DFT results

BLYP predicts that ordered Ga0.25Al0.75N (P-4m2) (-3.6% equibiaxial strain in (110)) has a softest optical mode frequency at q = 0 (negative if unstable) of 185.3 cm^-1.
PET-OMat-S (machine-learned potential) predicts that HgCu2SiSe4 (I-4) has a mean atomic volume of 23.3 Å^3/atom.
PET-MAD-S 1.6 (machine-learned potential) predicts that LiAlPI (P63mc) (-2% biaxial strain in the (0001) plane) has a mean atomic volume of 25.7 Å^3/atom.
As measured, TaN (P6/mmm) has a volume of 11.31 Å³/atom (diffraction). DFT-PBE gives cubic tantalum(III) nitride a mean atomic volume of 10.8 Å^3/atom.
PET-OMat-S (machine-learned potential) gives a sheet of TiPBr (-1.5% uniaxial strain in its plane, at right angles to a shortest lattice vector) an E(ε) − E(0) of 2.949 meV per atom and a uniaxial membrane stress (negative in compression) of -2.222 N/m.
DFT-PBE gives TiTa2NbSi8 (Pmm2) a mean atomic volume of 14.9 Å^3/atom.
AM05 predicts that Ge3S2Se (P-3m1) has a VRH shear modulus G of 48.69 GPa, a VRH Young's modulus of 116.8 GPa, a single-crystal elastic constant C11 of 129.1 GPa, a single-crystal elastic constant C12 of 27.18 GPa, a single-crystal elastic constant C13 of 41.55 GPa and a single-crystal elastic constant C33 of 105.3 GPa.
Experiment gives unstrained Cu3SbSe4 (I-42m) a volume of 22.59 Å³/atom (diffraction). DFT-PBEsol predicts that permingeatite (Cu3SbSe4) (+3% equibiaxial strain in (001)) has a mean atomic volume of 22.6 Å^3/atom.
DFT (LDA) predicts that Ta2NbCN2 (Pm) (-1.5% biaxial strain in the (100) plane) has an electronic density of states near the Fermi level (within about 0.2 eV) of 0.226 states/eV per atom.
Experiment gives SnO2 (Pbcn) a band gap of 3.74 eV (film, optical transmission). GW (G₀W₀@PBE) gives scrutinyite-type tin(IV) oxide a calculated bandgap energy of 2.70 eV.
DFT (r2SCAN) predicts that ordered Sn0.25Si0.75O2 (Cmmm) (Cmmm site ordering) has a calculated bandgap energy of 3.83 eV.
Measurements on RbSnI3 (Pnma) find a volume of 41.84 Å³/atom (diffraction). DFT-PBEsol gives rubidium tin triiodide (Pm-3m) a mean atomic volume of 46.4 Å^3/atom.
DFT-PBE predicts that ReWS2Se2 (P3m1) has an electronic density of states near the Fermi level (within about 0.2 eV) of 0.493 states/eV per atom.
MACE-MPA-0+D3(BJ) (machine-learned potential) predicts that Y2La4O9 (C2/m) (-1.5% equibiaxial strain in (100)) has an E(ε) − E(0) of 3.402 meV per atom and an average of the two in-plane principal stresses (tension taken as positive) of -2.513 GPa.
DFT-PBE predicts that GaAl3 (C2/m) has an electronic density of states near the Fermi level (within about 0.2 eV) of 0.409 states/eV per atom.
DFT-PBE gives delta-AuSn (P63/mmc) (at 1 GPa) an electronic density of states near the Fermi level (within about 0.2 eV) of 0.331 states/eV per atom and an average electron speed at the Fermi level of 11.54 10⁵ m/s.